Calculated properties

At the r2SCAN level, Ta2WSi6 in C222 shows a V/N of 14.0 Å³ per atom.
At the revPBE0 level, Cs2Ga2As2O in C2/m shows a V/N of 27.9 Å³ per atom.
At the PBEsol level, WCo in Pmma shows a V/N of 12.7 Å³ per atom.
According to PBEsol, Sr4Sn2TeSe5 in C2/m has a V/N of 29.9 Å³ per atom.
At the r2SCAN level, RbCa2O6At in R-3 shows a V/N of 16.8 Å³ per atom.
At the r2SCAN level, TiMnCoSn in F-43m (+1.5% biaxial strain in the (001) plane) shows a V/N of 13.9 Å³ per atom.
According to PBEsol, CsRb2KH4 in P4/mmm (-3% biaxial strain parallel to (001)) has a V/N of 25.3 Å³ per atom.
According to PBEsol, RbNbO3 in R3m has a V/N of 13.4 Å³ per atom. Experimentally, RbNbO3 (P-1) has a volume of 17.27 Å³/atom (diffraction).